First-principles data

GaAl4P5 [Imm2, No. 44] (-0.5% uniaxial strain along [010]) was studied in PBE+D3(BJ), where its hole mass (harmonic mean over directions) equals 0.324 m_e.
Experimentally, unstrained SnTe (Fm-3m) has a volume of 31.11 Å³/atom (diffraction). Within rev-vdW-DF2, SnTe (tin telluride) [Cmcm, No. 63] (-1.5% uniaxial strain along [100]) is found to have a volume of 31.7 Å³/atom.
Within PBE+D3(BJ), Nb2SSe3 [P-6m2, No. 187] (+1.5% biaxial strain in the (0001) plane, other dimensions held) (remark: doubtful) is found to have a density of states within about 0.4 eV of the Fermi level of 0.718 states/eV per atom.
Within PBEsol+D3(BJ), NaCl-type cesium bromide (-4.5% biaxial strain in the (001) plane) is found to have an energy relative to the unstrained cell of 31.86 meV/atom and a mean in-plane stress, positive in tension of -3.009 GPa.
Nb2AsP [Pc, No. 7] (-1.5% biaxial strain in the (001) plane) was studied in PET-OMat-S (machine-learned potential), where its energy relative to the unstrained cell equals 7.467 meV/atom and its mean in-plane stress, positive in tension equals -4.805 GPa.
Hf2Si2PI [P4mm, No. 99] was studied in PET-OMat-S (machine-learned potential), where its formation energy equals -0.59 eV/atom.
WMoO6 [Fm-3m, No. 225] (+1% biaxial strain in the (001) plane) was studied in PW91, where its energy relative to the unstrained cell equals 2.783 meV/atom and its mean in-plane stress, positive in tension equals 5.283 GPa.
Within revPBE, TaSbO5 [I4mm, No. 107] is found to have a calculated smallest direct gap of 2.109 eV.
GaAl2BN4 [P-6m2] (at 1 GPa) was studied in r2SCAN+D4, where its calculated smallest direct gap equals 2.148 eV.
Hf5NbCN5 [P3m1, No. 156] (at 16 GPa) was studied in GGA-PBE, where its volume equals 11.1 Å³/atom.
Within MACE-MPA-0 (machine-learned potential), GeScInSe4 [I-4m2, No. 119] (-2% uniaxial strain along [001]) is found to have an energy relative to the unstrained cell of 2.960 meV/atom and a uniaxial stress, positive in tension of -2.008 GPa.
Within DFT-LDA, TiWO5 [I4mm, No. 107] (at 3 GPa) is found to have a lattice constant a of 5.089 Å, a lattice constant c of 9.043 Å, a density of 4.420 g/cm³, a shortest distance from Ti to its first shell of neighbours of 1.829 Å, a longest distance from Ti to its first shell of neighbours of 1.861 Å and a change in volume of -2.095 %.
Within GGA-PBEsol, Co2RhPt [P3m1] is found to have a calculated band gap of 0.00 eV.
YPbSbI2 [P-6m2, No. 187] was studied in rVV10, where its volume equals 50.7 Å³/atom.
Within GGA-PBE, Sm3Mn4Co7B4 [Cmmm, No. 65] is found to have a formation energy of -0.25 eV/atom.
Within SevenNet-0 (machine-learned potential), Na2Sn2O3 [R-3m, No. 166] is found to have a shear modulus (Hill average) of 15.51 GPa, a Young's modulus (Hill average) of 39.23 GPa, an elastic constant C11 of 74.25 GPa, an elastic constant C12 of 22.12 GPa, an elastic constant C13 of 4.60 GPa and an elastic constant C33 of 49.45 GPa.